1. CaPdPO6 (P312, No. 149): PBEsol elastic constant C44 50.38 GPa, Poisson's ratio (Voigt–Reuss–Hill average) 0.289, longitudinal sound velocity v_l (polycrystalline) 6.857 km s⁻¹, transverse sound velocity v_t of the polycrystalline aggregate 3.738 km s⁻¹, θ_D from the mean sound velocity 552.6 K
2. Sc2PtGa (P4/mmm, No. 123), in the Sc2CoGa lattice: PBEsol (remark: doubtful: differences from other cells or methods may come from unequal k-meshes, smearings or other settings) elastic constant C44 86.68 GPa
3. IrCu7 (P-6m2, No. 187): SevenNet-0 (machine-learned potential) elastic constant C44 11.32 GPa, Poisson's ratio (Voigt–Reuss–Hill average) 0.397
4. Rb6OSe2 (P-3m1, No. 164): MACE-MPA-0 (machine-learned potential) elastic constant C44 7.08 GPa, Poisson's ratio (Voigt–Reuss–Hill average) 0.242, longitudinal sound velocity v_l (polycrystalline) 2.656 km s⁻¹, transverse sound velocity v_t of the polycrystalline aggregate 1.549 km s⁻¹, θ_D from the mean sound velocity 157.4 K
5. Mg4Pt2Ag (R-3m, No. 166): PET-OMat-S (machine-learned potential) elastic constant C44 32.60 GPa, Poisson's ratio (Voigt–Reuss–Hill average) 0.322, longitudinal sound velocity v_l (polycrystalline) 4.015 km s⁻¹, transverse sound velocity v_t of the polycrystalline aggregate 2.058 km s⁻¹, θ_D from the mean sound velocity 259.4 K
6. CaMnCl6 (R-3, No. 148): LDA elastic constant C44 22.35 GPa, largest local magnetic moment (spin contribution) 2.619 μB, Poisson's ratio (Voigt–Reuss–Hill average) 0.324, longitudinal sound velocity v_l (polycrystalline) 4.652 km s⁻¹, transverse sound velocity v_t of the polycrystalline aggregate 2.372 km s⁻¹, θ_D from the mean sound velocity 285.1 K
7. ScZnGa (P-62m, No. 189): PET-OMat-S (machine-learned potential) elastic constant C44 58.51 GPa, Poisson's ratio (Voigt–Reuss–Hill average) 0.322, longitudinal sound velocity v_l (polycrystalline) 4.562 km s⁻¹, transverse sound velocity v_t of the polycrystalline aggregate 2.339 km s⁻¹, θ_D from the mean sound velocity 299.0 K
8. Cu3Au-type Pt3Ge: r²SCAN elastic constant C44 59.44 GPa, Poisson's ratio (Voigt–Reuss–Hill average) 0.393, longitudinal sound velocity v_l (polycrystalline) 4.082 km s⁻¹, transverse sound velocity v_t of the polycrystalline aggregate 1.712 km s⁻¹, θ_D from the mean sound velocity 232.6 K
9. YFeGa5 (P4/mmm, No. 123): PET-OMat-S (machine-learned potential) elastic constant C44 54.97 GPa, Poisson's ratio (Voigt–Reuss–Hill average) 0.236, longitudinal sound velocity v_l (polycrystalline) 4.827 km s⁻¹, transverse sound velocity v_t of the polycrystalline aggregate 2.837 km s⁻¹, θ_D from the mean sound velocity 360.2 K
10. AlGaN2 (P3m1): PET-OMat-S+D3(BJ) (machine-learned potential) elastic constant C44 100.1 GPa, Poisson's ratio (Voigt–Reuss–Hill average) 0.243, Vickers hardness H_V from an empirical formula 17.75 GPa, longitudinal sound velocity v_l (polycrystalline) 8.564 km s⁻¹, transverse sound velocity v_t of the polycrystalline aggregate 4.987 km s⁻¹, θ_D from the mean sound velocity 741.6 K
11. ErNiGa5 (P4/mmm, No. 123), in the ScNiGa5 lattice: SevenNet-0 (machine-learned potential) elastic constant C44 27.90 GPa, Poisson's ratio (Voigt–Reuss–Hill average) 0.356, longitudinal sound velocity v_l (polycrystalline) 3.952 km s⁻¹, transverse sound velocity v_t of the polycrystalline aggregate 1.868 km s⁻¹, θ_D from the mean sound velocity 245.2 K
12. Hg5ZnS4Te2 (P3m1, No. 156): PBEsol elastic constant C44 12.18 GPa, Poisson's ratio (Voigt–Reuss–Hill average) 0.377, longitudinal sound velocity v_l (polycrystalline) 3.103 km s⁻¹, transverse sound velocity v_t of the polycrystalline aggregate 1.381 km s⁻¹, θ_D from the mean sound velocity 154.1 K
13. Fe3Co3Cu4 (P3m1, No. 156): EAM (force field) elastic constant C44 34.28 GPa, Poisson's ratio (Voigt–Reuss–Hill average) 0.363, longitudinal sound velocity v_l (polycrystalline) 4.850 km s⁻¹, transverse sound velocity v_t of the polycrystalline aggregate 2.248 km s⁻¹, θ_D from the mean sound velocity 332.5 K
14. AgAlZrTe4 (I-4, No. 82): MACE-MPA-0 (machine-learned potential) elastic constant C44 7.84 GPa, Poisson's ratio (Voigt–Reuss–Hill average) 0.299, longitudinal sound velocity v_l (polycrystalline) 2.049 km s⁻¹, transverse sound velocity v_t of the polycrystalline aggregate 1.096 km s⁻¹, θ_D from the mean sound velocity 109.1 K
15. Al4SnSiS2 (I-4, No. 82): PET-OMat-S (machine-learned potential) elastic constant C44 37.19 GPa, Poisson's ratio (Voigt–Reuss–Hill average) 0.274, longitudinal sound velocity v_l (polycrystalline) 5.834 km s⁻¹, transverse sound velocity v_t of the polycrystalline aggregate 3.256 km s⁻¹, θ_D from the mean sound velocity 376.0 K
16. W5RuNi2 (P-4m2, No. 115): PET-OMat-S (machine-learned potential) elastic constant C44 71.23 GPa, Poisson's ratio (Voigt–Reuss–Hill average) 0.331, longitudinal sound velocity v_l (polycrystalline) 5.060 km s⁻¹, transverse sound velocity v_t of the polycrystalline aggregate 2.545 km s⁻¹, θ_D from the mean sound velocity 347.4 K
17. B2 ZnY: PBEsol elastic constant C44 47.38 GPa, Poisson's ratio (Voigt–Reuss–Hill average) 0.276, longitudinal sound velocity v_l (polycrystalline) 4.399 km s⁻¹, transverse sound velocity v_t of the polycrystalline aggregate 2.449 km s⁻¹, θ_D from the mean sound velocity 290.7 K [expt.: C44 47.3 GPa (single crystal, single-crystal measurement), Debye temperature 307 K (from the elastic constants, on a single crystal)]
18. Sb2S2Se (R-3m): LDA (remark: doubtful: it relaxed to a cell whose proportions differ from the given one's by over 8%) elastic constant C44 45.44 GPa, Poisson's ratio (Voigt–Reuss–Hill average) 0.240
19. NbWMo6 (P4/mmm): PET-OMat-S (machine-learned potential) elastic constant C44 90.46 GPa, Poisson's ratio (Voigt–Reuss–Hill average) 0.308, longitudinal sound velocity v_l (polycrystalline) 5.945 km s⁻¹, transverse sound velocity v_t of the polycrystalline aggregate 3.131 km s⁻¹, θ_D from the mean sound velocity 412.7 K
20. Ce2FeO4 (I4/mmm, No. 139): SevenNet-l3i5 (machine-learned potential) (remark: doubtful: it relaxed to a cell whose proportions differ from the given one's by over 8%) elastic constant C44 8.44 GPa, Poisson's ratio (Voigt–Reuss–Hill average) 0.439, longitudinal sound velocity v_l (polycrystalline) 4.618 km s⁻¹, transverse sound velocity v_t of the polycrystalline aggregate 1.521 km s⁻¹, θ_D from the mean sound velocity 214.2 K
21. SrCuBi (P4/nmm, No. 129): LDA elastic constant C44 19.66 GPa, Poisson's ratio (Voigt–Reuss–Hill average) 0.286, longitudinal sound velocity v_l (polycrystalline) 3.331 km s⁻¹, transverse sound velocity v_t of the polycrystalline aggregate 1.823 km s⁻¹, θ_D from the mean sound velocity 205.9 K
22. Nb3MoRu2 (P4/mmm, No. 123): GAM elastic constant C44 106.1 GPa, Poisson's ratio (Voigt–Reuss–Hill average) 0.304, longitudinal sound velocity v_l (polycrystalline) 6.021 km s⁻¹, transverse sound velocity v_t of the polycrystalline aggregate 3.193 km s⁻¹, θ_D from the mean sound velocity 419.4 K
23. Hf2CrIr2CuGa2 (P-4m2, No. 115): MACE-MPA-0 (machine-learned potential) elastic constant C44 22.41 GPa, Poisson's ratio (Voigt–Reuss–Hill average) 0.424, longitudinal sound velocity v_l (polycrystalline) 4.057 km s⁻¹, transverse sound velocity v_t of the polycrystalline aggregate 1.474 km s⁻¹, θ_D from the mean sound velocity 199.7 K
24. Y3MnAl3Ga2 (P-62m, No. 189): MACE-MPA-0 (machine-learned potential) elastic constant C44 69.26 GPa, Poisson's ratio (Voigt–Reuss–Hill average) 0.222, longitudinal sound velocity v_l (polycrystalline) 5.467 km s⁻¹, transverse sound velocity v_t of the polycrystalline aggregate 3.267 km s⁻¹, θ_D from the mean sound velocity 395.1 K
25. LuNiSi (I4_1md, No. 109), in the CeNiSi lattice: MACE-MPA-0 (machine-learned potential) elastic constant C44 32.91 GPa, Poisson's ratio (Voigt–Reuss–Hill average) 0.316, longitudinal sound velocity v_l (polycrystalline) 3.798 km s⁻¹, transverse sound velocity v_t of the polycrystalline aggregate 1.970 km s⁻¹, θ_D from the mean sound velocity 245.8 K
26. Sc4IrCoFe2 (R-3m): MACE-MPA-0 (machine-learned potential) elastic constant C44 57.47 GPa, Poisson's ratio (Voigt–Reuss–Hill average) 0.320, longitudinal sound velocity v_l (polycrystalline) 5.239 km s⁻¹, transverse sound velocity v_t of the polycrystalline aggregate 2.696 km s⁻¹, θ_D from the mean sound velocity 357.7 K
27. alpha-MoB2: PET-OMat-S (machine-learned potential) elastic constant C44 144.1 GPa, Poisson's ratio (Voigt–Reuss–Hill average) 0.267, longitudinal sound velocity v_l (polycrystalline) 8.115 km s⁻¹, transverse sound velocity v_t of the polycrystalline aggregate 4.577 km s⁻¹, θ_D from the mean sound velocity 734.2 K [expt.: MoB2 (phase not stated): Debye temperature 534 K (calorimetric, low temperature, acoustic modes only convention, low-temperature heat capacity)]
28. Na2TlNbO4 (I-42m, No. 121): LDA elastic constant C44 -3.99 GPa
29. Mg3Hg5S7Se (P3m1, No. 156): PET-OMat-S (machine-learned potential) elastic constant C44 15.45 GPa, Poisson's ratio (Voigt–Reuss–Hill average) 0.347, longitudinal sound velocity v_l (polycrystalline) 3.627 km s⁻¹, transverse sound velocity v_t of the polycrystalline aggregate 1.755 km s⁻¹, θ_D from the mean sound velocity 198.4 K
30. HfMn2Zn3 (P4/mmm, No. 123), in the HfTi2Zn3 lattice: PET-OMat-S (machine-learned potential) elastic constant C44 66.44 GPa, Poisson's ratio (Voigt–Reuss–Hill average) 0.310
31. SrIn6Zn4 (P-6m2, No. 187): MACE-MPA-0 (machine-learned potential) elastic constant C44 8.88 GPa, Poisson's ratio (Voigt–Reuss–Hill average) 0.403, longitudinal sound velocity v_l (polycrystalline) 2.701 km s⁻¹, transverse sound velocity v_t of the polycrystalline aggregate 1.089 km s⁻¹, θ_D from the mean sound velocity 127.7 K
32. Zn8Ag (I4/mmm): PET-OMAD-S (machine-learned potential) elastic constant C44 4.21 GPa, Poisson's ratio (Voigt–Reuss–Hill average) 0.470